Volume, by material and method

(C4H6O4)(CH4N2S)2 (P-1). In the lab it is 10.37 Å³/atom (100 K, diffraction) and 10.85 Å³/atom (300 K, diffraction). Calculations give 10.02 Å³/atom with PET-OMat-S+D3(BJ) (machine-learned potential), 10.02 Å³/atom with r2SCAN+D3(BJ), 10.01 Å³/atom with rVV10, 10.23 Å³/atom with HSE06+D3 and 9.89 Å³/atom with r2SCAN+rVV10.

IrAs3 (Im-3). In the lab it is 18.97 Å³/atom (diffraction). Calculations give 19.03 Å³/atom with HSE06 hybrid DFT, 19.08 Å³/atom with DFT (PBEsol), 19.76 Å³/atom with DFT (PBE), 19.02 Å³/atom with PBE0 and 19.29 Å³/atom with r2SCAN meta-GGA.

KH3F4 (R-3c). Measurements give 11.86 Å³/atom (diffraction). Calculations give 11.07 Å³/atom with r2SCAN+rVV10, 11.48 Å³/atom with r2SCAN meta-GGA and 12.96 Å³/atom with DFT (PBE).

Ca2Fe(PO4)2·4H2O (P-1). Experiment gives 9.40 Å³/atom (diffraction). Calculations give 9.34 Å³/atom with r2SCAN+U.